Calculated properties

compound	symmetry	case	method	result	experimental value
zinc-blende GaSb	-	-	an eight-band fit to HSE06 with spin-orbit coupling	effective Kane energy in the fit to HSE06's bands 20.80 eV; mass of the lowest empty band at Γ in the fit to HSE06's bands 0.036 m₀; heavy holes' mass along [100] in the fit to HSE06's bands 0.24 m₀	-
trigonal POF3	P-3m1	parts: molecules	PBE+D3	volume in PBE+D3 15.80 Å³ per atom; lattice energy in PBE+D3 38.9 kJ/mol; lattice energy in PBE+D3, without its dispersion term 12.0 kJ/mol	-
cubic zinc beryllium telluride (Zn3BeTe4)	P-43m	start: r²SCAN	GW (G0W0@r2SCAN)	calculated band gap 3.04 eV	-
cubic lithium europium hydride (LiEuH3)	Pm-3m	-	DFT (r2SCAN)	calculated density 5.22 g/cm3; E_compound − E_competing phases -8 meV per atom; cohesive energy (E_coh) 2.76 eV per atom; D(E_F) 0.04 per eV per atom	-
MgO	Fm-3m	share: 39.0	HSE06's form, relaxed	hole self-trapping energy (hybrid functional, relaxed) 0.12 eV; depth of the self-localised hole's energy level in the relaxed hybrid-functional calculation 1.36 eV	-
tetragonal rubidium niobium oxide (RbNbO3)	P4mm	-	DFT (r2SCAN)	mean atomic volume 16.2 A^3/atom	RbNbO3 (P-1): volume = 17.24 Å³/atom (diffraction)
tetragonal perovskite BaTiO3	-	-	DFT (r2SCAN)	lattice parameter of the cubic structure calculated with r²SCAN 3.994 Å; wavenumber of the lowest-lying polar optical mode with the r2SCAN meta-GGA -225 cm⁻¹, negative if imaginary; r2SCAN stabilisation energy of the most favourable polar distortion 41.7 meV per formula unit; polarization at the double-well minimum (r2SCAN) 46.4 μC/cm²; polar-mode dynamical charge calculated with the r2SCAN meta-GGA 9.93 e	-
beta-Ga2O3	C2/m	-	DFT (r2SCAN)	electron effective mass m* 0.27 m0	electron mass = 0.28 m_e (β, single crystal, approximate)
β-Sn	I41/amd	mu star: 0.09	isotropic Eliashberg theory in r2SCAN	T_c obtained from the isotropic Eliashberg equations with the r²SCAN functional 4.9 K; superconducting gap in r2SCAN 0.800 meV	superconducting temperature = 3.7 K (β-tin)
cubic magnesium zinc oxide (Mg3ZnO4)	Pm-3m	-	DFT (r2SCAN)	Fermi-level limit for hole doping, measured upward from the top of the valence band -0.24 eV; n-type dopability limit below the conduction-band minimum (CBM) 0.78 eV	-
NaMoO3	Pm-3m	-	DFT (r2SCAN)	mean atomic volume 11.6 A^3/atom	-
cubic K-Na-Bi compound KNa2Bi	Fm-3m	-	an eight-band fit to HSE06 with spin-orbit coupling	effective Kane energy in the fit to HSE06's bands 11.10 eV; mass of the lowest empty band at Γ in the fit to HSE06's bands 0.009 m₀; heavy holes' mass along [100] in the fit to HSE06's bands 0.55 m₀	-
zinc-blende GaP	F-43m	-	DFT (r2SCAN)	calculated density 4.13 g/cm3; E_compound − E_competing phases -459 meV per atom; cohesive energy (E_coh) 3.64 eV per atom	density = 4.13 g/cm³ (zincblende, 300 K), cohesive energy = 165.8 kcal/mol
rock-salt EuS	Fm-3m	U: 6.6	r2SCAN+U, on the try's structure	exchange interaction between nearest spins at the r²SCAN+U level (positive favours parallel alignment) 0.940 meV; Σ_j J_ij (r2SCAN+U) 7.2 meV; r²SCAN+U Curie-Weiss temperature Θ_CW 36 K	Curie-Weiss temperature = 19 K
rhombohedral SrLaNiFeO6	R3	-	DFT (r2SCAN)	calculated density 6.46 g/cm3; E_compound − E_competing phases 0 meV per atom; cohesive energy (E_coh) 5.60 eV per atom; D(E_F) 0.02 per eV per atom	-
wurtzite AlN	P63mc	density: 18, kelvin: 300, masses: electron 0.31 hole 1.78	the equilibrium of donors and electrons	depth of E_F below the CBM at 300 K 0.72 eV	-
zinc-blende ZnSe	F-43m	-	DFT (r2SCAN)	magnetic moment 0.00 μB per atom	-
POCl2F	Pnma	-	r2SCAN+rVV10	enthalpy of formation -1.72 eV per atom	-
trigonal gallium aluminum nitride (GaAlN2)	P3m1	-	r2SCAN, averaged at 300 K	⟨m_h*⟩ 1.62 m0	-
orthorhombic indium gallium phosphide (In2GaP3)	Imm2	gap: name G₀W₀ from r²SCAN gap 1.662 direct_gap 1.662, wavelength: 589	DFT (r2SCAN)	absorption coefficient at 589 nm 3.44 per μm; calculated Kane energy E_P of the lowest direct interband transition 4.24 eV	-
olivine LiMnPO4	-	-	DFT (r2SCAN)	magnetic moment 0.00 μB per atom	-
B4 ZnO	-	-	r2SCAN, averaged at 300 K	⟨m_h*⟩ 1.87 m0	hole mass = 0.59 m_e (wurtzite, single value)
Pb	Fm-3m	mu star: 0.09	isotropic Eliashberg theory in r2SCAN	T_c obtained from the isotropic Eliashberg equations with the r²SCAN functional 8.1 K; superconducting gap in r2SCAN 1.63 meV	superconducting temperature = 7.2 K (bulk metal)
cubic lanthanum nickel manganese oxide (La2NiMnO6)	Fm-3m	-	DFT (r2SCAN)	magnetic moment 0.50 μB per atom	La2NiMnO6 (P21/c): saturation moment per atom = 0.439 μB (polycrystal, 5 K, magnetization up to 5 T)
Eu2MgH6	P-3m1	U: 5.8	r2SCAN+U	volume (r²SCAN+U) 11.66 A^3/atom; exchange interaction between nearest spins at the r²SCAN+U level (positive favours parallel alignment) 3.02 meV; Σ_j J_ij (r2SCAN+U) 16.9 meV; r²SCAN+U Curie-Weiss temperature Θ_CW 84 K	-
cubic SrVO3	Pm-3m	u: 3.3, j: 0.41, wavelength: 1064	PBEsol+DMFT	intraband plasma frequency ω_p calculated within DMFT 3.38 eV; DMFT screened plasma energy 1.33 eV; real part of the dielectric function at 1064 nm from DMFT -2; Im ε(λ = 1064 nm) within DMFT 1.6	-
orthorhombic europium hydride (EuH2)	Pnma	U: 6.0	r2SCAN+U	volume (r²SCAN+U) 14.10 A^3/atom; exchange interaction between nearest spins at the r²SCAN+U level (positive favours parallel alignment) 2.12 meV; Σ_j J_ij (r2SCAN+U) 2.8 meV; r²SCAN+U Curie-Weiss temperature Θ_CW 14 K	volume = 14.20 Å³/atom (diffraction), Curie-Weiss temperature = 25 K (polycrystal, inverse susceptibility)
rhombohedral perovskite CsGeCl3	-	kelvin: 350	dynamics in feram	Curie temperature from feram simulations 539 K; feram-simulated electric polarisation P at T = 350 K 29.7 μC/cm²	-
perovskite KNiF3	Pm-3m	-	DFT (r2SCAN)	enthalpy of formation -2.64 eV per atom	-
rhombohedral CsGeBr3	R3m	-	DFT (r2SCAN)	calculated band gap 1.57 eV	-
tetragonal perovskite KNbO3	-	lattice: 3.9809	DFT (PBE)	lowest polar frequency in PBE -179 cm⁻¹, negative if imaginary; depth of the deepest polar well in PBE 21.8 meV per formula unit; polarisation at the well's bottom in PBE 42.2 μC/cm²; polar mode's effective charge in PBE 11.81 e	-
cubic potassium palladium fluoride (KPdF3)	Pm-3m	-	DFT (r2SCAN)	calculated density 4.34 g/cm3; E_compound − E_competing phases -20 meV per atom; cohesive energy (E_coh) 3.64 eV per atom	KPdF3 (orthorhombic, GdFeO3 type, Pnma): density = 4.4 g/cm³ (calculated from X-ray cell)